First-principles data

Within PBE+D3(BJ), InAsS4 (P2/m, #10) is found to have an average spacing between neighboring layers of 5.565 angstrom.
Within PW91, the (0001) surface of In2S3 (indium sulfide) (R-3c, #167) (film thickness 11.6 Å) (remark: doubtful: it includes the strain energy of another functional's geometry) is found to have an E_surf of 0.11 J m-2.
Within DFT-PBEsol, ordered Ba1.5Sr0.5ZrSnO6 (I4mm, #107) (remark: doubtful: the cell and its end members may not have kept one structure) is found to have a Ba2ZrSnO6–Sr2ZrSnO6 mixing energy (P4/mmm endmembers as reference) of 0.391 meV atom⁻¹.
In experiments on Te (P3121), the volume is 33.99 Å³/atom (diffraction). Within DFT-PBEsol, t-tellurium is found to have an average volume per atom of 31.7 Å^3/atom.
The (10-10) surface of NiMoP2 (P63/mmc, #194) (film thickness 5.8 Å) was studied in DFT-PBE, where its computed electronic band gap equals 0.00 eV.
The neutral oxygen self-interstitial in Te6O11Br2 (Cmcm, #63) (38 atoms/cell) was studied in HSE06@PBE (remark: doubtful), where its computed widest gap in the density of states around EF equals 2.453 eV.
Measurements on GeS0.5Se0.5 (alloy, Pnma) find an ionisation energy of 5.6 eV (XPS). An isolated sheet of ordered GeS0.5Se0.5 (Pmc21, #26) (1 ML) was studied in DFT (LDA), where its valence band maximum below the vacuum level equals 4.87 eV.
The (100) surface of WMo (Cmmm) (11.0 Å film) was studied in DFT-PBEsol, where its E_surf equals 3.98 J m-2.
Hafnium at the yttrium position in AuCu3-type YSn3 (Pm-3m, #221) (doped with 12.5% hafnium) was studied in DFT (LDA), where its electronic density of states near the Fermi level (within about 0.4 eV) equals 0.504 states/eV per atom.
The (11-20) surface of GaAl2PAs2 (P3m1, #156) (film thickness 7.9 Å) was studied in HSE06@PBE, where its computed electronic band gap equals 1.80 eV.
Within PBEsol+D3, the (11-20) surface of InGaS3 (R3c) (12.7 Å film) (remark: doubtful: the cells may differ in a second way, such as a distortion that only some of them made, so their differences needn't come from the stated change) is found to have an EA of 5.13 eV.
Within DFT-PBE, the (100) surface of YSc5N6 (C2/m, #12) (film thickness 6.9 Å) is found to have an EA of 3.48 eV.
zircon-type scandium arsenate was studied in DFT (r2SCAN), where its computed electronic band gap equals 4.54 eV.
Within DFT (r2SCAN), ordered Si0.25Ge0.75 (P3m1, #156) is found to have an average volume per atom of 22.0 Å^3/atom.
ordered ZnSn0.5Ge0.5O3 (R3, #146) was studied in DFT (LDA), where its ε(0) equals 14.2.
Bromine at the sulfur position (next to 3 Zr) in ZrPtS2Se2 (P3m1, #156) (1 out of 8) was studied in DFT (LDA), where its electronic density of states near the Fermi level (within about 0.4 eV) equals 0.212 states/eV per atom.
A (100)-oriented film of ordered Hf0.5Zr0.5Si (around 11 Å in thickness, indices relative to the ordered structure's axes, outermost Zr exchanged for Ti) was studied in DFT-PBE, where its average nearest-neighbor distance equals 2.602 angstrom, its z_max − z_min of the atomic positions equals 9.027 angstrom and its substituent–host nearest-neighbor distance in the film equals 2.544 angstrom.
Within DFT-PBE, the (010) surface of ordered Zr0.5Ti0.5Si2 (Amm2, #38) (film thickness 3.6 Å) (remark: doubtful: it includes the strain energy of another functional's geometry) is found to have an E_surf of 2.03 J m-2.
The (010) surface of CaHgF4 (Cmmm, #65) (film thickness 11.1 Å) was studied in DFT-PBE (remark: doubtful: it includes the strain energy of another functional's geometry), where its E_surf equals 0.40 J m-2.
Sulfur at the chlorine position (next to 2 Li and 4 Na) in Na4Li2MnCl8 (I4/mmm, #139) (1 out of 16) was studied in hybrid DFT (HSE06) (remark: doubtful: the moment doesn't fit the electron count, so bands are partly filled on this k-mesh), where its computed widest gap in the density of states around EF equals 5.098 eV, its computed energy separation between the highest filled and lowest empty states equals 0.000 eV, its total spin moment per cell equals 10.61 μB and its maximum site-projected spin moment equals 4.398 μB.
Within DFT (LDA), the (110) surface of SiSn (F-43m) (10.7 Å film, hydrogen-capped) (remark: doubtful: the pseudopotential, basis or grid may have caused an error) is found to have a surface formation energy with respect to the bulk and H2 molecules of 0.141 J m-2.
An isolated sheet of BiSb3Se2Te4 (Cm, #8) (1 ML) was studied in PBE+D3(BJ), where its EA equals 4.31 eV.
Within PET-MAD-S 1.6 (machine-learned potential), the (100) surface of rutile hafnium oxide (film thickness 12.1 Å) is found to have an E_surf of 1.56 J m-2.
Within HSEsol, a (110)-oriented film of ZnS (zinc sulfide) (roughly 10 angstroms thick) is found to have a computed electronic band gap of 3.57 eV.